When SrMg₄Ga (Cmcm, orthorhombic) is calculated with phonons alone in r2SCAN, at 300 K, the r2SCAN electron mean free path at room temperature is 14.5 nm. When ScAgAu (I4mm, tetragonal) is calculated with r2SCAN, the ρ(300 K) for 8 nm × 8 nm wire from r2SCAN is 23.3 μΩ-cm. When Hf₃Ir₃GeSi₂ (P6̄2m, hexagonal) is calculated with r2SCAN, the volume per atom is 15.9 Å3/atom. We ran r2SCAN, averaged at 300 K on K₃Na₃H₂Te₂ (R3̄m, rhombohedral) and found that its mean hole effective mass m_h* is 1.52 m0. We ran r2SCAN on K₆MgO₄ (P6₃mc, hexagonal) and found that its volume per atom is 18.5 Å3/atom. We ran HSE06 on CsBeF3 (Pm-3m) and found that its theoretical energy band gap is 7.37 eV. We ran r2SCAN on Nb2RuH (I4/mcm) and found that its volume per atom is 13.4 Å3/atom. We ran DD-r2SCANH with spin-orbit coupling on vacancy-ordered double perovskite Cs₂HfBr₆ and found that its offset of the lowest direct gap above the band gap computed with DD-r²SCANH is 0.00 eV. When SiO2 (I-42d) is calculated with r2SCAN, the formation energy from the elements is -3.02 eV atom⁻¹. Experiment gives SiO2 (c II, P3121) a formation enthalpy of -910.7 kJ/mol (298.15 K, crystalline form stable below 848 K). When GaSb is calculated with r2SCAN+rVV10, the volume per atom is 28.4 Å3/atom. When skutterudite NiP₃ is calculated with r2SCAN, Reuss's bound at 300 K, the bulk modulus (Reuss bound) at room temperature calculated with r²SCAN is 120.6 GPa. When ilmenite-type TiSnO₃ (element: Sn) is calculated with r2SCAN, the ¹¹⁹Sn Δδ_IS (max − min over sites) is 0.00 mm/s and the ¹¹⁹Sn Mössbauer quadrupole splitting ΔE_Q is 1.71 mm/s. We ran r2SCAN+rVV10 on TlTe (Pm3̄m, cubic) and found that its magnetization M is 0.00 μB/atom. When ThVN₃ (Ima2, orthorhombic) is calculated with HSE06, the theoretical energy band gap is 1.74 eV. We ran derived from HSE06 and from r2SCAN's bands fitted to HSE06's (with spin-orbit coupling) on CuBe2BS4 (I-4) (temperature: 300, bands: hse06, carriers: holes, doping: 19) and found that its theoretical E_gap with SO coupling is 3.04 eV. When NiSnTe (F4̄3m, cubic) (wavelength: 633, thickness: 10) is calculated with PBEsol, from the optical spectrum, the free-carrier plasma energy is 2.05 eV. We ran r2SCAN on D03 YMg₃ and found that its ρ(300 K) for 8 nm × 8 nm wire from r2SCAN is 28.6 μΩ-cm. When MgCrMoO₄ (Imm2, orthorhombic) is calculated with HSE06, the maximum local magnetic moment is 2.45 μB and the net magnetization is 0.00 T. We ran r2SCAN on Sr₂ThMn₂As₄ (C2/m, monoclinic) and found that its calculated density is 5.89 g/cc, its E_hull (compound itself excluded from the hull) is 53 meV/atom and its E_coh per atom is 4.23 eV atom⁻¹. When RaPt2O4 (P-1) is calculated with r2SCAN, the theoretical energy band gap is 0.00 eV. When Al4Si7P5 (P-4m2) is calculated with PBEsol, at 300 K with vibrations, the mean atomic volume at room temperature from the PBEsol functional with lattice vibrations is 20.11 Å3/atom. When HfOBr2 (Immm) is calculated with r2SCAN+rVV10, the magnetization M is 0.00 μB/atom. We ran r2SCAN on Na3AuHg2Pb2 (C2/m) and found that its magnetization M is 0.00 μB/atom. We ran r2SCAN on ordered PtSe₀.₂₅S₀.₇₅ (I4̄2m, tetragonal) and found that its volume per atom is 19.4 Å3/atom. When FeIr7 (Fm-3m) is calculated with r2SCAN, the volume per atom is 14.0 Å3/atom. We ran r2SCAN+rVV10 on CaBeGe (P-6m2) and found that its volume per atom is 19.3 Å3/atom. When BaAl2Ge2 (I4/mmm) is calculated with r2SCAN, for the best-conducting or the mean polarisation, the lowest plasmon excitation energy (polarization-averaged or polarized along the best-conducting direction) is 12.19 eV. When TaWB₂ (Amm2, orthorhombic) is calculated with r2SCAN, the magnetization M is 0.00 μB/atom. We ran r2SCAN+rVV10 on POBr3 (R3m) and found that its volume per atom is 30.3 Å3/atom. As measured, POBr3 (Pnma) has a volume of 29.13 Å³/atom (diffraction). When PbTiO3 (R3m) is calculated with r2SCAN, the electron effective mass is 2.18 m0. When Ti3Mo2Zn (P-3m1) is calculated with PBEsol, the intrinsic resistivity at 300 K is 47.2 μΩ-cm. We ran r2SCAN on TlBi (Fm3̄m, cubic) and found that its calculated density is 10.60 g/cc, its E_hull (compound itself excluded from the hull) is 199 meV/atom, its E_coh per atom is 2.01 eV atom⁻¹ and its total DOS at the Fermi energy is 0.66 per eV per atom.